Simulation summary

CuScTe₂ (I4̄2d) / DFT-LDA (remark: doubtful: it includes the strain energy of another functional's geometry) / energy of formation: -0.53 eV/atom
Rb₂MgCl₂Br₂ (I4/mmm) / HISS / elastic constant C13: 10.36 GPa / elastic constant C33: 33.95 GPa / elastic constant C44: 5.97 GPa / Poisson's ratio (Hill average): 0.285 / longitudinal speed of sound in a polycrystal: 3.218 km/s / transverse speed of sound in a polycrystal: 1.764 km/s
cadmium hafnate (R3̄), +2.4% (101̄0) biaxial strain / HSE06 hybrid DFT / volume: 13.5 Å³/atom
chalcopyrite copper aluminum ditelluride / DFT (PBEsol) (remark: without LO-TO splitting) / top optical phonon: 316 cm-1
HYSe₂ (R3m) / PET-OMat-S (machine-learned potential) (remark: without LO-TO splitting) / top optical phonon: 1010 cm-1
Ag₂Pd₂Ni (P2/m) / HSE06 hybrid DFT / density of states within about 0.4 eV of the Fermi level: 0.258 states/eV per atom / spin polarisation near the Fermi level: -6.97 % / largest spin moment on one atom: 1.022 μB
V₇Ir (I4/mmm) / DFT (PBEsol) / lowest optical phonon at the zone centre (negative if imaginary): 151.2 cm⁻¹
ScGa₂Al₂N₅ (R3m), -1% (0001) biaxial strain / DFT (PBEsol) / volume: 11.4 Å³/atom
BiAlF6 (R-3), at 8 GPa / DFT-LDA / calculated band gap: 5.27 eV
gallium monochloride (C2/m), [100], [010] shear strain component = +1.2% / HSE06+D3 / lowest optical phonon at the zone centre (negative if imaginary): 71.34 cm⁻¹
Pt₂InF₈ (C2/m) / r2SCAN meta-GGA / lattice constant a: 8.441 Å / lattice constant b: 6.956 Å / lattice constant c: 5.797 Å / density: 6.505 g/cm³ / mean distance to the nearest neighbour: 1.979 Å / β of the conventional cell: 99.82 °
Rh₅Sn₃ (Cmmm) / optB88-vdW / density of states within about 0.2 eV of the Fermi level: 0.560 states/eV per atom
InGeO₃ (P3̄1m) / DFT-LDA / mean electronic relative permittivity: 4.223 / long-wavelength refractive index (mean over directions): 2.055
Sr2AuP (Fm-3m) / r2SCAN meta-GGA / hole mass (harmonic mean over directions): 0.187 m_e
Sc2GeSe (R-3m) / DFT (PBEsol) / lowest optical phonon at the zone centre (negative if imaginary): 154.8 cm⁻¹
V₅Pt (Cmmm) / DFT (PBEsol) / density of states within about 0.2 eV of the Fermi level: 0.851 states/eV per atom / shear modulus (Hill average): 80.90 GPa / Young's modulus (Hill average): 216.6 GPa / Poisson's ratio (Hill average): 0.339 / longitudinal speed of sound in a polycrystal: 5.927 km/s / transverse speed of sound in a polycrystal: 2.928 km/s
MgSc₂Pd₃ (P4/mmm), under an applied pressure of 2.5 GPa / r2SCAN meta-GGA (remark: without LO-TO splitting) / top optical phonon: 292 cm-1
PbHgSn₂Se₄ (C2/m) / PET-MAD-S 1.6 (machine-learned potential) / volume: 27.1 Å³/atom
Sr2CaZr3N6 (C2/m) / DFT (PBEsol) / bulk modulus: 166 GPa
InAl₃P₂SbAs (Amm2), under an applied pressure of 6 GPa / r2SCAN meta-GGA / volume: 22.7 Å³/atom
RhIr2Mg3 (P4/mmm) / optB88-vdW / energy of formation: -0.43 eV/atom
WRu₃ (P6₃/mmc) / LDA (VWN) / density of states within about 0.2 eV of the Fermi level: 0.992 states/eV per atom
Y₃Rh₂Ag (P4/mmm), -1.5% (001) biaxial strain / HSE06 hybrid DFT / lowest optical phonon at the zone centre (negative if imaginary): 62.40 cm⁻¹
Ge3Si (P-3m1) / N12-SX / calculated band gap: 0.94 eV
Hf₃MoC₄ (Pmmm) / PET-OMat-S (machine-learned potential) / volume: 11.9 Å³/atom
In2Al2PSb3 (P-4m2) / r2SCAN meta-GGA / hole mass (harmonic mean over directions): 0.153 m_e / shear modulus (Hill average): 29.98 GPa / Young's modulus (Hill average): 76.13 GPa / elastic constant C11: 101.5 GPa / elastic constant C12: 22.68 GPa
Al₂In₂PAsSb₂ (Cm), -0.5% strain applied along the [100] axis / r2SCAN meta-GGA (remark: without LO-TO splitting) / top optical phonon: 355 cm-1
nickel stannate (R3c) / r2SCAN meta-GGA (remark: not the ground state; without LO-TO splitting) / top optical phonon: 690 cm-1
Hf₃ZrCl₈ (R3m) / BEEF-vdW / bulk modulus: 34 GPa
aluminum nitride (R3m), -1.6% strain applied along the [0001] axis / MEAM (force field) / volume: 10.4 Å³/atom; vs measured: unstrained AlN (P63mc): volume = 10.43 Å³/atom (diffraction)
strontium tellurate (P2/c) / r2SCAN meta-GGA / volume: 14.6 Å³/atom; vs measured: SrTeO4 (Pbcn): volume = 15.40 Å³/atom (295 K, diffraction)
Hf2Si (I4/mcm), +2.4% biaxial strain in the (001) plane / BEEF-vdW (remark: doubtful) / density of states within about 0.2 eV of the Fermi level: 0.357 states/eV per atom